DFT results

Compound, Symmetry, lab value, Theory, Result
OsBe2B2, #205, -, PBE, average volume per atom 8.9 Å³/atom
Ag7O8(NO3), Fmm2, -, r²SCAN, magnetization M 0.00 μB per atom
Na2Au3Al, #166, -, r²SCAN, volumetric mass density 9.47 g/cc; E_hull (compound itself excluded from the hull) -29 meV per atom; cohesive energy per atom 3.09 eV/atom; DOS at EF 0.21 per eV per atom
BaGaSiH, #156, -, r²SCAN, ion-clamped dielectric constant (r²SCAN) 13.62
SrGaO(BO3), P-6, SrGaO(BO3) (Pccn): volume 14.18 Å³/atom (diffraction), r²SCAN, average volume per atom 11.8 Å³/atom
MgHfF6, #225, -, r²SCAN, volumetric mass density 4.21 g/cc; E_hull (compound itself excluded from the hull) -12 meV per atom; cohesive energy per atom 5.67 eV/atom
ordered K1.5Na0.5PtAs2, #59, -, HSE06, computed band gap Eg 0.81 eV
Na3La2(BO3)3, #38, -, r²SCAN, magnetization M 0.00 μB per atom